{"formula": "Co3Cu3Sn2", "sg": "R3m", "xc": "PBEsol", "mean density of states in a window of roughly ±0.2 eV centred on EF [states/eV per atom]": 0.924, "spin polarization P close to the Fermi level [%]": -57.19, "maximum spin magnetic moment on a single atom [Bohr magnetons]": 1.441}
{"formula": "InGaAlN3", "sg": "Imm2", "case": "(001)-plane biaxial strain: +3.6%, cell clamped out of plane", "xc": "PBEsol", "mean nearest-neighbor separation [Å]": 2.013, "shortest center-to-vertex distance in the N coordination polyhedron [Å]": 1.960, "longest N–X distance (X = first-shell neighbor) [Å]": 2.181}
{"formula": "AlBP2", "case": "two-dimensional structure", "xc": "r2SCAN", "valence band maximum below the vacuum level [eV]": 5.44}
{"formula": "Zn2SnTe3", "sg": "P3m1", "xc": "r2SCAN", "theoretical lowest direct bandgap [eV]": 1.224}
{"formula": "CsCl-type SnSb", "sg": "Pm-3m", "xc": "PBE", "mean density of states in a window of roughly ±0.2 eV centred on EF [states/eV per atom]": 0.598, "⟨vF⟩ [10⁵ m/s]": 12.62}
{"formula": "NiO", "sg": "Fm-3m", "xc": "HSE06", "remark": "not the ground state", "maximum spin magnetic moment on a single atom [Bohr magnetons]": 1.736, "experiment": "ordered moment = 1.8 μB (for Ni, neutron diffraction)"}
{"formula": "GaFeO3", "sg": "Pm-3m", "xc": "PBEsol", "theoretical band gap [eV]": 0.00, "experiment": "GaFeO3 (Pna21): band gap = 2.7 eV (approximate value, photocatalyst powder)"}
{"formula": "SbB5P6", "sg": "Cm", "xc": "PBE", "crystal density [g/cm³]": 3.506, "mean nearest-neighbor separation [Å]": 1.995, "lattice parameter a [Å]": 20.73, "b-axis lattice constant [Å]": 3.196, "unit-cell parameter c [Å]": 5.306, "angle β between the conventional lattice vectors a and c [degrees]": 103.0}
{"formula": "SnCd3Se2Te2", "sg": "Pm", "xc": "LDA", "remark": "doubtful", "formation energy from the elements [eV/atom]": -0.33}
{"formula": "YInN2", "sg": "P4/nmm", "xc": "GW (G0W0@PBEsol)", "theoretical lowest direct bandgap [eV]": 1.401}
{"formula": "Ge5SiN8", "sg": "R-3m", "case": "(0001) plane strained biaxially by +3%", "xc": "r2SCAN", "directional harmonic mean hole mass ⟨1/mh*⟩⁻¹ [m_e]": 0.772}
{"formula": "Hf2Zr2Se4Te3S", "case": "two-dimensional structure, uniaxial Δa/a0 = -1%, with a the shortest lattice vector", "xc": "CHGNet 0.3.0 (machine-learned potential)", "strain-induced change in total energy [meV per atom]": 0.248, "uniaxial stress as force per unit width (positive for tension) [N/m]": -0.186}
{"formula": "Ba3ZrTi2O9", "sg": "Pmm2", "case": "P = 16 GPa", "xc": "r2SCAN", "longest Zr–X distance (X = first-shell neighbor) [Å]": 2.088, "ΔV/V [%]": -8.495}
{"formula": "Ag3In", "sg": "Cmmm", "xc": "PBEsol", "formation energy from the elements [eV/atom]": 0.07}
{"formula": "Sc2YLuO6", "sg": "Pm", "xc": "MACE-MPA-0 (machine-learned potential)", "volume [Å³ per atom]": 13.6}
{"formula": "Mn2CoNi", "sg": "P2/m", "case": "(001) plane strained biaxially by +1.2%", "xc": "r2SCAN", "theoretical band gap [eV]": 0.00}
{"formula": "HfN", "sg": "P63/mmc", "xc": "SevenNet-l3i5 (machine-learned potential)", "volume [Å³ per atom]": 11.7, "experiment": "HfN (Fm-3m): volume = 11.53 Å³/atom (diffraction)"}
{"formula": "CoAgAl2", "sg": "P4/mmm", "case": "AFM, alternating (001) planes", "xc": "PBEsol", "mean density of states in a window of roughly ±0.4 eV centred on EF [states/eV per atom]": 0.396, "maximum spin magnetic moment on a single atom [Bohr magnetons]": 0.470, "total energy with respect to the ferromagnetically initialised solution [meV per Co atom]": -5.24}
{"formula": "InGaNSb", "sg": "Pmm2", "xc": "PBEsol+D3(BJ)", "formation energy from the elements [eV/atom]": 0.05}
{"formula": "KCa4AsO3", "sg": "P-6m2", "xc": "revTPSS", "me* [m_e]": 0.39}
{"formula": "IrPt", "sg": "R-3m", "case": "(10-10) plane strained biaxially by +3%", "xc": "r2SCAN", "unit-cell parameter c [Å]": 13.79, "crystal density [g/cm³]": 21.06, "mean nearest-neighbor separation [Å]": 2.733, "shortest center-to-vertex distance in the Ir coordination polyhedron [Å]": 2.733, "longest Ir–X distance (X = first-shell neighbor) [Å]": 2.850, "εzz (z normal to the (10-10) plane) [%]": -2.676}
{"formula": "InGaP2", "sg": "P3m1", "case": "(0001) plane strained biaxially by -3%", "xc": "GW (G0W0@PBE)", "theoretical band gap [eV]": 1.50, "experiment": "unstrained Ga0.5In0.5P (alloy, F-43m): band gap = 1.9 eV (298 K, direct, random alloy (disordered Ga/In))"}
{"formula": "rocksalt lanthanum phosphide", "case": "(001) plane strained biaxially by +1.2%", "xc": "RPBE", "volume [Å³ per atom]": 29.0, "experiment": "unstrained LaP (Fm-3m): volume = 27.34 Å³/atom (diffraction)"}
{"formula": "CoFeNi6", "sg": "Fm-3m", "xc": "PBE", "mean density of states in a window of roughly ±0.2 eV centred on EF [states/eV per atom]": 1.146, "spin polarization P close to the Fermi level [%]": -76.34, "maximum spin magnetic moment on a single atom [Bohr magnetons]": 2.903}